First-principles data

At the DFT (PBEsol) level, In3Al2P2As3 in R3m, No. 160 shows a volume of 24.9 Å³/atom.
According to DFT (r2SCAN), CsNO3 in Pmmn has a lattice constant a of 5.590 Å, a lattice constant b of 6.172 Å, a lattice constant c of 5.086 Å, a density of 3.688 g/cm³, a mean distance to the nearest neighbour of 1.638 Å and a shortest distance from N to its first shell of neighbours of 1.254 Å. Experimentally, CsNO3 (α) has a density of 3.685 g/cm³ (293 K).
At the hybrid DFT (HSE06) level, TiTaNi in Fmmm (remark: doubtful: it includes the strain energy of another functional's geometry) shows a formation energy of -0.22 eV/atom.
At the MACE-MPA-0 (machine-learned potential) level, Cs4BeAs2 in R-3m, No. 166 shows a formation energy of -0.38 eV/atom.
At the DFT (PBEsol) level, Sr2MgTeO6 in C2/m, No. 12 (remark: without LO-TO splitting) shows a highest zone-center phonon frequency of 745 cm-1.
At the DFT (PBEsol) level, Pd7Ir in Fm-3m, No. 225 shows a Poisson's ratio (Hill average) of 0.359, a longitudinal speed of sound in a polycrystal of 4.881 km/s, a transverse speed of sound in a polycrystal of 2.289 km/s and an elastic Debye temperature of 315.1 K.
According to rVV10, chlorogermane (GeH3Cl) in Cmc2_1, No. 36 (at a pressure of 3 GPa) has a volume of 13.2 Å³/atom.
According to BLYP, Rb2PdCuF6 in Fm-3m (on the lattice of Rb2PdAgF6) has a net magnetic moment of 0.00 μB/atom.
At the hybrid DFT (HSE06) level, ReO3-type tungsten trioxide (under +6.75% shear between [001] and [110]) (remark: without LO-TO splitting) shows a highest zone-center phonon frequency of 619 cm-1.
According to DFT (PBEsol), Au2HPS4 in P1, No. 1 has a static dielectric constant of 7.7.
According to OFR2, zinc-blende AlP in F-43m (+1% biaxial strain in the (110) plane) has an energy relative to the unstrained cell of 2.140 meV/atom and a mean in-plane stress, positive in tension of 1.803 GPa.
At the DFT (LDA) level, Nb2TiSiC4 in P3m1 shows a density of states within about 0.2 eV of the Fermi level of 0.492 states/eV per atom.
At the DFT (LDA) level, NiAl2 in P-3m1, No. 164 shows a density of states within about 0.2 eV of the Fermi level of 0.398 states/eV per atom and a mean Fermi velocity of 6.335 10⁵ m/s.
According to DFT (PBEsol), GeSi3 in R3m, No. 160 (+0.8% biaxial strain parallel to (0001)) has a calculated smallest direct gap of 0.896 eV.
At the DFT (LDA) level, Sr2ZnAl7 in P-4m2, No. 115 shows a density of states within about 0.2 eV of the Fermi level of 0.223 states/eV per atom.
According to DFT (r2SCAN), LiAgIn2S4 in I-4, No. 82 (remark: without LO-TO splitting) has a highest zone-center phonon frequency of 351 cm-1.
At the GFN1-xTB (tight binding) level, In4GaP4Sb in Imm2, No. 44 (at a pressure of 6 GPa) shows a lowest optical phonon at the zone centre (negative if imaginary) of -47.16 cm⁻¹.
According to hybrid DFT (HSE06), Cd5ZnTe2S2Se2 in Cm, No. 8 has a calculated band gap of 1.26 eV.
At the DFT (r2SCAN) level, L12 yttrium trialuminide shows a volume of 19.1 Å³/atom.
At the HISS level, YAu2Si2 in I4/mmm, No. 139 shows a calculated band gap of 0.00 eV.
According to OFR2, BaSrAlNbO6 in F-43m (remark: doubtful) has a mean electron effective mass of 0.96 m_e.
According to DFT (PBEsol), MoSnO4 in P2_13, No. 198 (+3% biaxial strain parallel to (001)) has a calculated band gap of 2.99 eV.
At the PBEsol+D3(BJ) level, InSb3P2As2 in Cm, No. 8 (in the InGa3P2As2 lattice) shows a density of states within about 0.2 eV of the Fermi level of 0.387 states/eV per atom.
According to r²SCAN+D3(BJ)-ATM, NaBiTi2O6 in Imm2 (on the lattice of NaBiHf2O6) has a lowest optical phonon at the zone centre (negative if imaginary) of -34.76 cm⁻¹, a mean electronic relative permittivity of 5.279 and a long-wavelength refractive index (mean over directions) of 2.298. In the lab, NaBiTi2O6 (alloy, R3c) shows a refractive index of 2.321 (film, transmission fringes).